DFT results

Within N12, TiCuB (space group Cmcm) is found to have a volume per atom of 10.7 Å^3/atom. Within HSE06+D3, NaAlP2S6 (space group C2) is found to have a mean nearest-neighbor distance dNN(S) of 2.026 Å. In3P2N (space group I-4m2) was studied in r²SCAN, where its computed band gap equals 0.00 eV. Within LMBJ, KRbTe (space group F-43m) is found to have a conduction-band effective mass of 0.42 mₑ. delafossite copper(I) gallium oxide (space group R-3m) (+0.8% uniaxial strain along [0001]) was studied in r²SCAN, where its minimum optical phonon frequency ω_min at the Γ point (imaginary modes negative) equals 132.9 cm^-1, its direction-averaged optical dielectric constant equals 5.492, its orientationally averaged refractive index in the long-wavelength limit equals 2.344 and its ne − no equals -0.301. HfZr2BC (space group C2/c) was studied in PET-OMAD-S (machine-learned potential), where its volume per atom equals 15.9 Å^3/atom. Cd5Ag (space group P-6m2) was studied in GGA-PBEsol (remark: without LO-TO splitting), where its ω_max(Γ) equals 161 cm^-1. Rb2Li2ThO4 (space group C2/m) (+1.5% biaxial strain in the (010) plane) was studied in r²SCAN, where its static dielectric constant ε0 equals 13.4. Within GGA-PBEsol, Ba4Ge3O10 (space group I4/mmm) (+1.5% uniaxial strain along [110], other dimensions held) is found to have a minimum optical phonon frequency ω_min at the Γ point (imaginary modes negative) of 63.20 cm^-1. Ba4Nb2O9 (space group P6_3/m) was studied in GGA-PBEsol, where its minimum optical phonon frequency ω_min at the Γ point (imaginary modes negative) equals 40.42 cm^-1, its direction-averaged optical dielectric constant equals 4.084, its orientationally averaged refractive index in the long-wavelength limit equals 2.021 and its ne − no equals -0.133. In the lab, PbCl2 (Pnma) shows a volume of 25.91 Å³/atom (diffraction). Within HSE06, PbCl2 (space group P21/m) is found to have a volume per atom of 30.4 Å^3/atom. ordered Rb0.5K0.5O3 (space group C2/m) was studied in MACE-MPA-0 (machine-learned potential) (remark: doubtful: it relaxed to a cell whose proportions differ from the given one's by over 8%), where its volume per atom equals 18.9 Å^3/atom. Ga4SiGeSe2 (space group I-4) was studied in GGA-PBEsol, where its computed band gap equals 0.66 eV. When SiC (F-43m) is measured, the volume is 10.35 Å³/atom (diffraction). zincblende carborundum was studied in AM05, where its volume per atom equals 10.3 Å^3/atom. Within r²SCAN+D3(BJ)-ATM, elemental barium (space group Cmcm) is found to have an average DOS within approximately ±0.2 eV of the Fermi level of 1.180 states/eV per atom and a Fermi-surface average of vF of 3.060 10⁵ m/s. Within optPBE-vdW, Y2ZnSb4 (space group P-4m2) is found to have an E_f of -0.67 eV per atom. Within SevenNet-l3i5 (machine-learned potential), LaCuSnS3 (space group P2_1/m) (remark: doubtful: it relaxed to a cell whose proportions differ from the given one's by over 8%) is found to have an E_f of -1.08 eV per atom. Within GGA-PBEsol, FrLuTe2 (space group P6_3/mmc) is found to have a directionally averaged hole effective mass (harmonic mean) of 0.356 mₑ, a G_VRH of 17.80 GPa, a Hill-averaged Young's modulus of 44.71 GPa, a c11 of 49.09 GPa and a c12 of 18.51 GPa. Sc4Zr2Pd5Pt (space group C2/m) was studied in GGA-PBEsol (remark: doubtful: the cell and its end members may not have kept one structure), where its E_mix (ref. Sc2ZrPt3 and Sc2ZrPd3, both Immm) equals 3.310 meV/atom. Within HSE06, InB5P3Sb3 (space group P3m1) is found to have a minimum optical phonon frequency ω_min at the Γ point (imaginary modes negative) of 24.99 cm^-1. Within GGA-PBEsol, ordered Al0.5In0.5N (space group P-4m2) (remark: doubtful) is found to have a static dielectric constant ε0 of 10.9. Within r²SCAN, NiPt3 (space group Pmmm) is found to have an average DOS within approximately ±0.2 eV of the Fermi level of 1.132 states/eV per atom, a Fermi-surface average of vF of 3.463 10⁵ m/s, a spin polarization ratio near the Fermi energy of -44.44 % and a largest on-site spin moment of 1.012 μ_B. Within HSE06, ordered Ga0.4Al0.6Bi (space group I-4m2) (on the lattice of Ga2Al3Sb5) is found to have a computed lowest direct band-gap energy E_dir of 0.239 eV. Within optB88-vdW, La2S2Te (space group P-3m1) is found to have an E_f of -2.21 eV per atom.